Calculated properties

CHGNet 0.3.0 (machine-learned potential) run on cubic InP (F-43m), -3% isotropic strain within the (001) plane (remark: without LO-TO splitting) finished: highest Γ-point phonon frequency = 200 1/cm [measured: InP (F-43m): highest zone-centre phonon = 304 cm⁻¹ (at room temperature, by Raman scattering, on a single crystal)]
DFT (PBEsol) run on Pb3S2Se (P-3m1) (remark: without LO-TO splitting) finished: highest Γ-point phonon frequency = 229 1/cm
DFT (PBE) run on Zr3TiN4 (P4/mmm) finished: frequency of the lowest Γ-point optical mode (negative values denote imaginary frequencies) = 137.5 1/cm
DFT-LDA run on Ni (P63/mmc) finished: density = 9.705 g/cm^3, ⟨dNN⟩ = 2.419 Å, cell length a = 2.419 Å, lattice constant c = 7.930 Å, ⟨d⟩ from the Ni site to its 12 NNs = 2.422 Å [measured: Ni (Fm-3m): density = 8.85 g/cm³ (99.5% pure)]
PBE+D3(BJ) run on NbW2MoS8 (P3m1), -0.8% isotropic strain within the (0001) plane (remark: doubtful) finished: density of states within about 0.4 eV of the Fermi energy = 0.188 states/eV per atom
DFT (PBE) run on ZrTa2N3 (C2/m), P = 10 GPa finished: cell length a = 13.64 Å, lattice parameter b = 3.136 Å, lattice constant c = 6.251 Å, density = 12.63 g/cm^3, ⟨dNN⟩ = 2.184 Å, shortest Zr–neighbor distance in the first coordination shell = 2.236 Å
DFT (PBE) run on Ti3C2 (R3m) finished: density = 4.566 g/cm^3, ⟨dNN⟩ = 2.097 Å, cell length a = 3.094 Å, lattice constant c = 22.06 Å, mean first-shell distance at the Ti site = 2.141 Å
SevenNet-l3i5 (machine-learned potential) run on SnSi3O8 (P3m1) finished: frequency of the lowest Γ-point optical mode (negative values denote imaginary frequencies) = -190.2 1/cm
DFT (PBEsol) run on Mn3Si (Fm-3m) (remark: doubtful) finished: density of states within about 0.2 eV of the Fermi energy = 0.934 states/eV per atom, mean Fermi velocity ⟨vF⟩ = 1.820 10⁵ m/s, DOS spin polarization near EF = 74.25 %, largest local magnetic moment (spin contribution) = 2.192 μB [measured: ordered moment = 0.2 μB (Heusler type, for Mn, Mn II site, approximate)]
PW91 run on B2Te5 (I4/m) (remark: without LO-TO splitting) finished: highest Γ-point phonon frequency = 617 1/cm
PBEsol+SOC run on SnGe (I-4m2), P = 6 GPa finished: average volume per atom = 21 Å³ per atom
DFT (PBEsol) run on TaTiN2 (P-6m2) finished: formation enthalpy = -1.5 eV atom⁻¹
DFT (PBEsol) run on GeSi2 (P-3m1), +2.4% axial strain along [1-100] at fixed cross-section finished: ⟨dNN⟩ = 2.374 Å, shortest Ge–neighbor distance in the first coordination shell = 2.404 Å, maximum distance from Ge to its first-shell neighbors = 2.465 Å
PBE0 run on Li2ZnTiH8 (P-1), -1.5% strain applied along the [001] axis finished: theoretical band gap Eg = 3.1 eV
DFT (PBEsol) run on YbH2 (Pnma), +2% axial strain along [100] at fixed cross-section (remark: doubtful) finished: uniaxial stress (+ tensile, − compressive) = 1.641 GPa
MACE-MPA-0 (machine-learned potential) run on YIn2N3 (P-3m1) finished: formation enthalpy = -0.4 eV atom⁻¹
DFT (PBEsol) run on dolomite CaMgC2O6 (R-3), -1.2% biaxial strain in the (0001) plane finished: cell length a = 4.761 Å, lattice constant c = 16.07 Å, density = 2.913 g/cm^3, ⟨dNN⟩ = 1.475 Å, shortest Ca–neighbor distance in the first coordination shell = 2.354 Å, maximum distance from Ca to its first-shell neighbors = 2.354 Å [measured: unstrained CaMgC2O6 (dolomite, R-3): a = 4.807, c = 16.003 Å (natural crystal, Mg site 1% Ca), density = 2.85 g/cm³ (298 K)]
vdW-DF run on CrMnP2S6 (C2) finished: net spin moment = 0.8 μ_B/atom
rev-vdW-DF2 run on SnZnS2 (P-6m2) finished: average volume per atom = 27 Å³ per atom
DFT (PBE) run on Ge2SiN4 (Imma), -1% isotropic strain within the (001) plane finished: directionally averaged hole effective mass (harmonic mean) = 0.962 m₀, E_strain = 2.703 meV/atom, mean in-plane stress σ∥ (positive = tensile) = -4.388 GPa
DFT (PBE) run on BaTiO3 (P6_3/mmc) finished: density = 5.148 g/cm^3, ⟨dNN⟩ = 2.167 Å, cell length a = 5.841 Å, lattice constant c = 5.092 Å, ⟨d⟩ from the Ti site to its 6 NNs = 1.977 Å [measured: BaTiO3 (P4mm): density = 5.9 g/cm³]
DFT (r2SCAN) run on SrMg3 (P6_3/mmc), +0.75% isotropic strain within the (0001) plane finished: average volume per atom = 30 Å³ per atom
DFT-LDA run on BaSrTi2O6 (P4/mmm), P4/mmm-type order, 33% pairs of dissimilar atoms (remark: doubtful: it includes the strain energy of another functional's geometry) finished: ΔE relative to the Fm-3m configuration = -6.913 meV/atom
DFT (PBEsol) run on Ca2Mg2HfScGe4 (Amm2) finished: average volume per atom = 21 Å³ per atom